compound  space group  system  method  remark  result  experiment
CoBe3O4  #38  -  PBE+U  not the ground state  total magnetic moment per atom 0.38 μB/atom  -
AuSbAsCl  P3m1  at 2 GPa  r2SCAN+rVV10  -  average DOS within approximately ±0.4 eV of the Fermi level 0.393 states/eV per atom  -
Co  Fm-3m  -  RPBE  -  C12 156.1 GPa; C44 133.6 GPa; largest on-site spin moment 1.696 Bohr magnetons; isotropic Poisson ratio (VRH) 0.290; longitudinal acoustic velocity (polycrystalline average) 6.038 km/s; polycrystalline shear wave velocity 3.281 km/s  C12 160 GPa (298 K), C44 92 GPa (298 K), Poisson's ratio 0.337 (β (fcc), 298 K); Co (P63/mmc): longitudinal speed of sound 5.73 km/s (polycrystal), transverse speed of sound 3 km/s; Co (cubic close-packed (fcc), nanocrystalline, Fm-3m): ordered moment 1.8 μB (film, 21.6 nm, for Co, 300 K, SQUID magnetometry)
pyrochlore scandium pyrogermanate  -  -1.6% equibiaxial strain in (111)  MACE-MPA-0 (machine-learned potential)  -  energy difference ΔE with respect to the unstrained lattice 5.789 meV/atom; mean biaxial stress (tension positive) -5.684 GPa  -
Pb2SeTe  #166  -  DFT (PBEsol)  -  compression modulus 49 GPa  -
zinc-blende magnesium telluride  -  at 3 gigapascals  PBE0@PBE  -  computed minimum direct band gap 4.114 eV  MgTe (zincblende, F-43m) at ambient pressure: band gap 3.4 eV (direct, low temperature)
CsGdZnTe3  P21/m  -  PBE+U  -  cell length a 4.476 Å; b 11.85 Å; unit cell dimension c 8.949 Å; β angle of the conventional unit cell 104.5 degrees  -
TaLiNaO2  #8  -  rSCAN  -  average DOS within approximately ±0.4 eV of the Fermi level 0.264 states/eV per atom  -
Hf3SiNb2N6  P-3m1  -  WC  -  E_form -1.51 eV per atom  -
InAlO3  R3c  on the lattice of GaAlO3  DFT (PBE)  without LO-TO splitting  ω_max(Γ) 783 cm-1  -
NiAuPd2In2  P3m1  -  DFT (PBE)  -  average DOS within approximately ±0.2 eV of the Fermi level 0.434 states/eV per atom  -
2H-aluminum phosphide  -  -  GFN1-xTB (tight binding)  -  G_VRH 37.13 GPa; E_VRH 94.40 GPa; ΔE relative to the ZB phase 4.73 meV/atom; isotropic Poisson ratio (VRH) 0.271; Vickers hardness H_V from an empirical formula 5.606 GPa; longitudinal acoustic velocity (polycrystalline average) 7.274 km/s  AlP (F-43m): microindentation hardness 5.5 GPa
HfWSi4  F222  -  DFT (PBEsol)  -  average DOS within approximately ±0.2 eV of the Fermi level 0.297 states/eV per atom  -
AlGa3In2As6  #156  -  PET-MAD-S 1.6 (machine-learned potential)  -  V/N 24.7 A^3/atom  -
LuAP  #161  +1.6% (0001) biaxial strain, out-of-plane dimension fixed  DFT (PBEsol)  -  electron effective mass m* 0.37 m0  -
MnHgSi  #216  -  DFT (PBEsol)  not the ground state  average DOS within approximately ±0.2 eV of the Fermi level 0.480 states/eV per atom; mean Fermi speed 5.396 10⁵ m/s; DOS spin polarization near E_F -36.53 %; largest on-site spin moment 3.969 Bohr magnetons  -
BiNbLi2O6  #148  -  DFT (PBEsol)  -  softest optical mode frequency at q = 0 (negative if unstable) 124.0 cm-1  -
NbTi3Si2Ge2  Pm  +3% biaxial strain in the (001) plane, other dimensions held  DFT (PBE)  -  nearest-neighbor distance averaged over all atoms 2.636 Å; smallest first-neighbour distance of germanium 2.680 Å; longest Ge–neighbour distance in the first coordination sphere 3.046 Å  -
sillimanite (Al2SiO5)  Pnma  -1.5% biaxial strain in the (100) plane  DFT (PBEsol)  -  hole effective mass m_h* harmonically averaged over directions 2.485 m0; energy difference ΔE with respect to the unstrained lattice 4.870 meV/atom; mean biaxial stress (tension positive) -4.819 GPa  -
Rh2Ni  #71  -  DFT (PBE)  doubtful: it includes the strain energy of another functional's geometry  E_form 0.05 eV per atom  -
Ta2S5  #55  -  PET-MAD-S 1.6 (machine-learned potential)  -  softest optical mode frequency at q = 0 (negative if unstable) 28.50 cm-1  -
Mg6AuAg  P4/mmm  P4/mmm order with 67% unlike pairs  MACE-MPA-0 (machine-learned potential)  -  energy difference ΔE with respect to the P4/mmm arrangement having 33% dissimilar-atom pairs 1.936 meV/atom  -
GeSi2O6  C222  +2% uniaxial strain along [001]  rigid-ion Morse (force field)  -  V/N 14.9 A^3/atom  -
SnSiC2  #156  -2.25% equibiaxial strain in (0001)  PBEsol0  -  computed minimum direct band gap 4.556 eV  -
ScYSi2O7  #5  +1.2% equibiaxial strain in (001)  DFT (PBEsol)  doubtful  hole effective mass m_h* harmonically averaged over directions 2.219 m0  -
CdS  P63mc  on the lattice of CdSe  DFT (PBE)  -  G_VRH 18.00 GPa; E_VRH 44.25 GPa; C11 53.02 GPa; C12 17.16 GPa; C13 12.14 GPa  unstrained CdS (P63mc): shear modulus 15 GPa, Young's modulus 45 GPa, C12 50.4 GPa (single crystal, 298 K); unstrained CdS (greenockite, P63mc): C13 48 GPa (single crystal); unstrained CdS (hexagonal, P63mc): C11 85.65 GPa (single crystal, 298 K)
Ti2CoAl3  P4mm  -  DFT (PBEsol)  -  average DOS within approximately ±0.2 eV of the Fermi level 0.807 states/eV per atom  -
Ni8GeSi7  Cm  -1.6% biaxial strain in the (001) plane  DFT (r2SCAN)  -  V/N 11.9 A^3/atom  -
HgCd3STe3  #160  -  Stillinger-Weber (force field)  -  V/N 31.5 A^3/atom  -
layered hexagonal scandium nitride  -  -  hybrid DFT (HSE06)  -  computed minimum direct band gap 2.278 eV  ScN (rock-salt, Fm-3m): smallest direct gap 2.1 eV
W2Se3Te  -  sheet  DFT (PBE)  -  computed minimum direct band gap 1.403 eV  -
Ga3InN4  #156  cell parameters taken from InAl3N4  DFT (PBE)  -  nearest-neighbor distance averaged over all atoms 1.939 Å; mean bond length between the Ga site and its 4 nearest neighbours 1.947 Å  -